Calculated properties

GFN1-xTB (tight binding) gives orthorhombic Al1 As3 Ga2 in Imm2 (+1.6% equibiaxial strain in (001)) (remark: without LO-TO splitting) a top optical phonon of 313 cm⁻¹.
DFT-PBEsol gives Pb2TiNbSe6 in P-3m1 a volume of 24 Å³ per atom.
HSE06@PBE gives trigonal Se1 Te3 W2 in P3m1 (-1.6% equibiaxial strain in (0001)) a calculated band gap of 1.0 eV.
DFT-PBEsol predicts that tetragonal Ba1 Mo1 O2 S1 in P4/mmm has an energy of formation of -1.9 eV per atom.
DFT-PBEsol gives tetragonal Mo1 Ta1 W1 in I4mm an energy of formation of -0.1 eV per atom.
PET-OMAD-S+D3(BJ) (machine-learned potential) predicts that rhombohedral Cd5 S3 Se2 in R3m (-1% equibiaxial strain in (0001)) has a volume of 25 Å³ per atom.
rVV10 predicts that monoclinic I2 Ni1 in C2/m has a lattice constant a of 6.890 Å, a lattice constant b of 3.990 Å, a lattice constant c of 6.469 Å, a density of 5.837 g/cm³, a mean distance to the nearest neighbour of 2.761 Å and a β of the conventional cell of 90.16 °. As measured, it has a = 6.765, b = 3.919 Å (quoted from Kuindersma, on the paper's own axes). As measured, I2 Ni1 (hexagonal, R-3m) has a density of 5.83 g/cm³.
HSE06@PBE predicts that InGa3O6 in R3 (+2% biaxial strain in the (0001) plane) has a calculated smallest direct gap of 3.871 eV. Experiment gives In0.5Ga1.5O3 (alloy, monoclinic beta-Ga2O3 type (dominant), C2/m) a band gap of 4.55 eV (film).